A nanosheet of alpha-tin monoxide (3 monolayers) was studied in PBEsol+D3, where its CBM depth below vacuum equals 3.80 eV. In experiments on SnO (P4/nmm), the electron affinity is 3.8 eV (printed film about 4 nm thick, UPS).
Al₅GaSb₆(010) surface in No. 8 (film 6.6 angstroms in thickness) was studied in PBE+D3(BJ), where its CBM depth below vacuum equals 4.57 eV.
Within r2SCAN+rVV10, the (010) surface of Na2LiN3O6 in Imm2 (5.1 Å film) is found to have a CBM depth below vacuum of 2.53 eV.
Within rev-vdW-DF2, a nanosheet of alpha-germanium monosulfide (2 monolayers) is found to have a CBM depth below vacuum of 3.70 eV. Measurements on GeS (Pnma) find an electron affinity of 4.11 eV (photoemission ionisation energy minus band gap).
A sheet of In2SeS in P-3m1 (2 layers) was studied in HSE06@PBE, where its CBM depth below vacuum equals 4.29 eV.
A nanosheet of ordered In₀.₅Ga₀.₅S₀.₅Se₀.₅ in No. 160 (1 monolayer) was studied in PBE0@PBE (remark: doubtful), where its CBM depth below vacuum equals 3.35 eV.
The (100) surface of B2Te5 in I4/m (11.5 Å film) was studied in DFT-r2SCAN, where its CBM depth below vacuum equals 4.49 eV.
A nanosheet of ordered BiOCl₀.₅Br₀.₅ in No. 11 (1 monolayer) was studied in PBE+D3(BJ), where its CBM depth below vacuum equals 4.71 eV.
Within rVV10, a sheet of MoSTe in Cm (3 layers) (remark: doubtful) is found to have a CBM depth below vacuum of 5.03 eV.
Within WC, ordered Mg₀.₅Zn₀.₅S₀.₅Se₀.₅(11-20) surface in No. 160 (film 6.0 angstroms in thickness) is found to have a CBM depth below vacuum of 3.48 eV.
Within DFT-PBEsol, wurtzite indium phosphide(10-10) surface (film 14.5 angstroms in thickness) is found to have a CBM depth below vacuum of 4.35 eV. When InP (zincblende, F-43m) is measured, the electron affinity is 4.38 eV.
Within DFT (LDA), the (010) facet of bismite (bismuth oxide) (film 8.1 angstroms in thickness) is found to have a CBM depth below vacuum of 2.61 eV.
Within PBE0@PBE, β-silicon nitride(0001) surface (film 5.8 angstroms in thickness) is found to have a CBM depth below vacuum of 3.05 eV. When Si3N4 (amorphous) is measured, the electron affinity is 2.1 eV.
HgN₂Ti(11-20) surface in No. 156 (film 5.1 angstroms in thickness) was studied in DFT-HSE06, where its CBM depth below vacuum equals 2.86 eV.
Within DFT-PBEsol, a (110) thin film of indium arsenide (around 9 angstroms thick, outermost arsenic swapped out for nitrogen) is found to have a CBM depth below vacuum of 4.70 eV.
Within DFT (LDA), the (010) surface of Si2N2O in Cmc21 (5.5 Å film) is found to have a CBM depth below vacuum of 3.99 eV.
Within r2SCAN+rVV10, a nanosheet of boron nitride in No. 187 (4 monolayers) (remark: doubtful) is found to have a CBM depth below vacuum of 1.22 eV. In experiments on BN (cubic, F-43m), the electron affinity is -0.3 eV.
The (110) surface of zinc-blende AlP in F-43m (9.7 Å film) was studied in DFT-PBEsol, where its CBM depth below vacuum equals 4.81 eV.
Within DFT-PBE, C₂GaNb(10-10) surface in No. 186 (film 5.9 angstroms in thickness) is found to have a CBM depth below vacuum of 3.34 eV.
Within DFT-HSE06, a nanosheet of GST124 in No. 160 (2 monolayers) (remark: doubtful) is found to have a CBM depth below vacuum of 5.27 eV.
Within DFT-PBEsol, PbSnTe₂(110) surface in No. 123 (film 12.7 angstroms in thickness) is found to have a CBM depth below vacuum of 3.69 eV.
Within rev-vdW-DF2, a nanosheet of ordered Hf₀.₅Zr₀.₅Se₂ in No. 12 (2 monolayers) is found to have a CBM depth below vacuum of 5.36 eV.
The (100) surface of GeSiO4 in P-421m (8.6 Å film) was studied in PBEsol+D3, where its CBM depth below vacuum equals 5.43 eV.
Within rVV10, a sheet of NbSnS3Se in Cm (2 layers) is found to have a CBM depth below vacuum of 5.67 eV.
A nanosheet of ordered BiSbSe₁.₅Te₁.₅ in No. 12 (1 monolayer) was studied in PBEsol+D3, where its CBM depth below vacuum equals 4.58 eV.
Within DFT-PBEsol, MgPbS₂(010) surface in No. 59 (film 14.2 angstroms in thickness) is found to have a CBM depth below vacuum of 3.30 eV.
The (100) surface of GaNbO4 in C2/m (6.0 Å film) was studied in DFT-r2SCAN, where its CBM depth below vacuum equals 3.81 eV.
Within HSE06@PBE, the (001) surface of rock-salt PbSe in Fm-3m (12.2 Å film) is found to have a CBM depth below vacuum of 3.38 eV. As measured, PbSe (Fm-3m) has an electron affinity of 4.2 eV.
A nanosheet of ordered Mo₀.₅W₀.₅S₂ in No. 12 (2 monolayers) was studied in PBE+D3(BJ), where its CBM depth below vacuum equals 4.09 eV.
Within optB88-vdW, titanium dioxide(001) surface in No. 62 (film 18.0 angstroms in thickness) is found to have a CBM depth below vacuum of 3.94 eV. Experimentally, TiO2 (rutile, P42/mnm) has an electron affinity of 3.9 eV (approximate).
The (11-20) surface of SrGaSiH in P3m1 (4.2 Å film) was studied in DFT-r2SCAN, where its CBM depth below vacuum equals 3.11 eV.
A nanosheet of ordered Al₀.₅Ga₀.₅Cl₃ in No. 5 (1 monolayer) was studied in DFT (LDA), where its CBM depth below vacuum equals 4.35 eV.